Simulation summary

With LDA, we obtain for Bi3Cd2Mg2K [R-3m, #166] (remark: doubtful: the cell isn't fully relaxed) an average volume per atom of 31 Å³ per atom. Calculations on O [Cmcm] with BLYP+D3(BJ) yield an average volume per atom of 12 Å³ per atom. With MS0, we obtain for BaGe3Si [I4mm] an E_form of -0.1 eV/atom. With PET-OMat-S (machine-learned potential), we obtain for Ba2Se3 [P-1, #2] (remark: doubtful: it relaxed to a cell whose proportions differ from the given one's by over 8%) an E_form of -1.6 eV/atom. With r²SCAN, we obtain for W3Mo [Immm, #71] (-2% biaxial strain in the (010) plane) an average volume per atom of 15 Å³ per atom. Calculations on WTa4 [R-3m, #166] (-3% uniaxial strain along [11-20]) with r²SCAN yield a unit cell dimension a of 4.641 Å, a c of 14.33 Å, a crystallographic density D_x of 17.31 g cm⁻³, an average nearest-neighbour interatomic distance of 2.763 Å, a shortest center-to-vertex distance in the Ta coordination polyhedron of 2.745 Å and a distance from Ta to its farthest first-shell neighbor of 3.301 Å. Calculations on NiGe2 [Pnnm, #58] with r²SCAN yield an E_form of -0.1 eV/atom. With r2SCAN-L, we obtain for Bi2Ba2O2Te3 [C2/m, #12] a hole effective mass (harmonic mean over directions) of 0.371 m_e. With PET-MAD-S 1.6 (machine-learned potential), we obtain for Al4GaAs5 [Cm, #8] an incompressibility of 67 GPa. Calculations on KInMo2O8 [P-3m1] with HSE yield an average volume per atom of 18 Å³ per atom. When KInMo2O8 (Pnma) is measured, the volume is 15.81 Å³/atom (diffraction). With GGA-PBEsol, we obtain for NbVZrN3 [P3m1, #156] (on the lattice of ZrTiNbN3) (remark: without LO-TO splitting) a highest phonon wavenumber at q = 0 (without LO–TO splitting) of 542 1/cm. Calculations on SnPb3S3Se [R3m, #160] with HSE (remark: doubtful: the cell may not be fully relaxed) yield a calculated band gap of 0.5 eV.